| Compound | Space group | System | Theory | Formation energy [eV per atom] | measured |
|---|---|---|---|---|---|
| Sc2ZnS4 | Imma | - | r²SCAN | -1.82 | - |
| Zn3CuO4 | Pc | - | r2SCAN+U+rVV10 | -1.38 | - |
| CaNi2O5 | Pmmn | - | HSE06 | -1.34 | - |
| titanium monohydride (TiH) | Fm-3m | - | r²SCAN | -0.36 | - |
| GaAuSrSe3 | C2/m | - | r²SCAN | -1.05 | - |
| Sc2FeYO6 | Ibca | - | r2SCAN+U | -3.32 | - |
| Zn3Cu2S4 | C2 | - | r2SCAN+rVV10 | -0.70 | - |
| HfMn2Se4 | P2/m | - | r2SCAN+rVV10 | -1.19 | - |
| ZrPtY2O6 | C2/m | - | r2SCANh | -3.17 | - |
| Ni3TeO6 | R3 | - | r2SCAN+U | -1.26 | formation enthalpy = -1265 kJ/mol (powder, 298 K, transpiration vapour pressure) |
| CaSrS2 | R-3m | - | r²SCAN | -2.45 | - |
| InZnGeN3 | Cc | - | r²SCAN | -0.23 | - |
| KMn2AsTe | I4mm | - | r2SCAN+rVV10 | -0.75 | - |
| Ir2O3F | P21 | - | r²SCAN | -0.92 | - |
| AuTi2Mg | P4/nmm | - | r²SCAN | -0.30 | - |
| Bi8Rh3Co | P1 | - | r2SCAN+rVV10 | -0.12 | - |
| BiVTa2 | Cm | - | r2SCAN+rVV10 | 0.02 | - |
| SnCu3BiS4 | P1 | - | r2SCAN+rVV10 | -0.36 | - |
| HgGa6SiAs8 | F-43m | - | r2SCAN+rVV10 | -0.28 | - |
| Ag2HfTiO5 | P-1 | - | r²SCAN | -2.36 | - |
| SnCrSrAs2 | C2/m | - | r²SCAN | -0.59 | - |
| MoZn2O5 | Pnma | - | r²SCAN | -1.81 | - |
| Pd6FeNa | Fm-3m | - | r²SCAN | -0.08 | - |
| NbTiAg2S4 | Pmmn | - | r2SCAN+rVV10 | -0.98 | - |
| YThFe2Rh2GeSi3 | P4mm | - | r²SCAN | -0.83 | - |
| Mg3Ru2In5 | R-3m | - | r²SCAN | -0.16 | - |
| Ga4ScN5 | P3m1 | non-spin-polarized | r²SCAN | -0.90 | - |
| Ba2Y2S5 | P21/m | - | r²SCAN | -2.42 | - |
| ScTh2Ca | R-3m | - | r²SCAN | 0.14 | - |
| Pb2InGaTe5 | I4/mmm | - | r2SCAN+rVV10 | -0.28 | - |
| TiHfSbTe6 | P312 | non-spin-polarized | r2SCAN+rVV10 | -0.59 | - |
| CoMnF6 | P-1 | - | r2SCAN+U | -2.44 | - |